First-principles data

RuRh7 in Fm-3m | PET-OMAD-S (machine-learned potential) | volume: 13.5 Å³ per atom
Al3BP3As in Pmm2 | GFN1-xTB (tight binding) | volume: 18.9 Å³ per atom
ScCa2BiO6 in R3 | PBEsol | volume: 13.1 Å³ per atom
Ta4Au in Fmmm, ε_biax = -3% in the (010) plane | HSE06 | volume: 17.4 Å³ per atom
Zn3PCl2I in Pm | MACE-MPA-0+D3(BJ) (machine-learned potential) | volume: 25.5 Å³ per atom
Rb2WOCl5 in I4mm, -0.75% uniaxial strain along [001] | r²SCAN+D3(BJ) | volume: 26.0 Å³ per atom
CsAu in Fm-3m | HSE06 | volume: 51.6 Å³ per atom [experiment: CsAu (Pm-3m): volume 38.60 Å³/atom (293 K, diffraction)]
Sn2Si in P3m1 | WC | volume: 29.4 Å³ per atom
La3Mg2Ga in P-3m1 | mBEEF | volume: 28.5 Å³ per atom
alpha-V2O5 in Pmmn | optPBE-vdW | volume: 13.2 Å³ per atom [experiment: volume 12.80 Å³/atom (292 K, diffraction)]
Ca3GaO in Pm-3m, ε_biax = -0.8% in the (001) plane | PBEsol (remark: doubtful: the k-mesh, or the interpolation on it, may be too coarse) | volume: 21.1 Å³ per atom
CrRh2 in P6_3/mmc | LDA | volume: 12.5 Å³ per atom